First-principles data

PBEsol predicts that ZnSnO3 in R-3 (cell parameters taken from ZnGeO3) has a modulus of rigidity (Hill average) of 65.42 GPa, a Young's modulus E in the Hill approximation of 183.4 GPa, an elastic stiffness coefficient c11 of 447.6 GPa, an elastic stiffness coefficient c12 of 318.9 GPa and an elastic stiffness coefficient c13 of 248.8 GPa.
PBE+D3(BJ) predicts that SnSSe in Cm has a total energy minus that of the Cm configuration in which 50% of pairs are unlike of 4.733 meV per atom.
GW (G₀W₀@PBE) gives AlN in Fm-3m a calculated E_g (direct) of 7.124 eV. In the lab, AlN (F-43m) shows a smallest direct gap of 5.93 eV (film, spectroscopic ellipsometry).
PBEsol gives NiFe in P-6m2 (ε_[1-100] = -1.6%, uniaxial) a unit-cell parameter a of 2.448 Å, a c-axis lattice parameter of 4.067 Å, a ρ of 8.902 g cm⁻³, a mean distance to the closest neighbouring atom of 2.448 Å, a shortest bond length from Fe to its first coordination sphere of 2.448 Å and a distance from iron to the furthest atom in its first coordination sphere of 2.494 Å. When unstrained NiFe (tetrataenite, P4/mmm) is measured, the density is 8.28 g/cm³.
PBEsol gives YZrPt2 in Amm2 (cell parameters taken from YTaPt2) an average DOS within approximately ±0.2 eV of the Fermi level of 0.622 states/eV per atom and a mean carrier speed at the Fermi energy of 4.029 10⁵ m/s.
PBE+D3(BJ) gives ZnNTe3 in C2/m (remark: doubtful) a mean distance to the closest neighbouring atom of 2.244 Å.
PBEsol gives an atomically thin sheet of ordered In0.5Ga0.5Te a mean distance to the closest neighbouring atom of 2.674 Å, a thickness t measured between outermost atomic centres of 5.285 Å, a unit-cell parameter a of 4.154 Å and a mean Te-site bond distance (CN = 3) of 2.751 Å.
PBE+D3(BJ) predicts that ScTaSe2Te2 in P3m1 (-2% uniaxial strain along [11-20]) has a unit-cell parameter a of 3.567 Å, a c-axis lattice parameter of 13.56 Å, a ρ of 7.212 g cm⁻³, a mean distance to the closest neighbouring atom of 2.691 Å, a shortest bond length from Sc to its first coordination sphere of 2.566 Å and a distance from scandium to the furthest atom in its first coordination sphere of 2.570 Å.
PBEsol predicts that Mg2GeZnO4 in P4mm has a softest optical mode frequency at q = 0 (negative if unstable) of -204.3 1/cm.
PBE gives ReO3-type WO3 (ε_[111] = +1.2%, uniaxial) a cell volume per atom of 14.1 Å^3/atom. In the lab, unstrained WO3 (P21/c) shows a volume of 13.24 Å³/atom (diffraction).
MACE-MPA-0 (machine-learned potential) gives Co3Pd in C2/m (under biaxial strain of +0.75% in the (001) plane) a cell volume per atom of 12.3 Å^3/atom.
PBE gives Zr2Ge2SeO in P4mm a cell volume per atom of 17.4 Å^3/atom.
PBE+D3(BJ) predicts that AuBiAsF in P3m1 (remark: doubtful: the cell's symmetry or starting geometry may have kept it from a lower structure) has an average DOS within approximately ±0.2 eV of the Fermi level of 0.536 states/eV per atom and a mean carrier speed at the Fermi energy of 5.256 10⁵ m/s.
PBE+D4 predicts that InGaAl2N4 in Cm (ε_[001] = +3%, uniaxial) has a calculated E_g (direct) of 1.510 eV.
PBE predicts that Mg2CdAsCl3 in P4/mmm has a modulus of rigidity (Hill average) of 27.79 GPa, a Young's modulus E in the Hill approximation of 70.10 GPa, an elastic stiffness coefficient c11 of 86.39 GPa, an elastic stiffness coefficient c12 of 22.75 GPa, an elastic stiffness coefficient c13 of 30.39 GPa and an elastic stiffness coefficient c33 of 104.2 GPa.
PBEsol+SOC predicts that a sheet of WMoS4 (+1.5% biaxial strain in its plane) has a calculated VBM–CBM gap of 1.51 eV.
AM05 gives Sr2ScRuO6 in R-3 (remark: doubtful: it includes the strain energy of another functional's geometry) a formation enthalpy of -2.57 eV/atom.
GW (G₀W₀@PBEsol) predicts that cubic perovskite CaSnO3 has a calculated VBM–CBM gap of 3.42 eV. In experiments on CaSnO3 (Pnma), the band gap is 4.6 eV (powder, diffuse reflectance).
r2SCAN predicts that MnSe in Fm-3m (remark: not the ground state) has a cell volume per atom of 20.4 Å^3/atom. As measured, it has a volume of 20.66 Å³/atom (diffraction).
Stillinger-Weber (force field) predicts that ordered Cd0.625Zn0.375Te in Cm has a modulus of rigidity (Hill average) of 20.33 GPa, a Young's modulus E in the Hill approximation of 53.23 GPa, a Hill-averaged Poisson ratio of 0.309, a longitudinal wave speed c_L in a polycrystal of 3.560 km/s, a transverse wave speed c_T in a polycrystalline solid of 1.870 km/s and a Debye characteristic temperature from elastic data of 196.6 K.
PBEsol predicts that zinc-blende ZnSe (ε_[110] = +2.4%, uniaxial) has an effective mass of electrons of 0.09 mₑ. In the lab, unstrained ZnSe (F-43m) shows an electron mass of 0.16 m_e (zone-centre band edge, estimated for 0 K).
PBE+U predicts that Co2NbWO8 in C2/m has a formation enthalpy of -2.06 eV/atom.
r2SCAN gives an atomically thin sheet of HfTi3Se6S2 (cell parameters taken from HfSn3Se6S2) an electron affinity (EA) of 5.52 eV.
PBEsol gives MoWAl2N4 in P3m1 (ε_[0001] = -1.5%, uniaxial) a unit-cell parameter a of 2.993 Å, a c-axis lattice parameter of 22.65 Å, a ρ of 7.366 g cm⁻³, a mean distance to the closest neighbouring atom of 1.891 Å, a shortest bond length from Al to its first coordination sphere of 1.833 Å and a distance from aluminum to the furthest atom in its first coordination sphere of 1.876 Å.
PBE gives Ca4Al6O13 in I-43m (under biaxial strain of -3% in the (001) plane) an effective mass of electrons of 0.47 mₑ.
PBEsol gives CeZr3O8 in Amm2 a unit-cell parameter a of 3.651 Å, a length of lattice vector b of 7.268 Å, a c-axis lattice parameter of 10.46 Å, a ρ of 6.484 g cm⁻³ and a mean distance to the closest neighbouring atom of 2.122 Å.
PBEsol gives ordered In0.75Al0.25P in I-42m (cell parameters taken from In3AlSe4) a calculated VBM–CBM gap of 0.00 eV. In the lab, In0.75Al0.25P (alloy, P63mc) shows a band gap of 2.05 eV (nanostructure, 300 K, cathodoluminescence).
PBE predicts that Pt3PdSi4 in Pm has an average DOS within approximately ±0.2 eV of the Fermi level of 0.232 states/eV per atom.
PBEsol predicts that ordered Mg0.5Zn0.5Se in R3m has a cell volume per atom of 24.2 Å^3/atom.
PBEsol predicts that PbGe4Se3Te2 in R3m (under biaxial strain of -1.2% in the (0001) plane) has a strain-induced change in total energy of 2.249 meV per atom and a mean in-plane stress σ_∥ (positive = tensile) of -1.176 GPa.
GFN1-xTB (tight binding) gives ordered Ge0.25Si0.75 in P-6m2 (under biaxial strain of +1.5% in the (11-20) plane) (remark: without LO-TO splitting) a highest-frequency Γ mode without LO–TO splitting of 430 1/cm. As measured, Ge0.25Si0.75 (diamond-type random alloy, Fd-3m) has a highest zone-centre phonon of 502 cm⁻¹ (film, 300 K, Raman scattering).
PBEsol gives willemite-II Si3N4 (+2% biaxial strain in (001), no Poisson relaxation) a static dielectric constant κ of 9.6. Experiment gives unstrained Si3N4 (phase not stated) a static permittivity of 7.5 (300 K).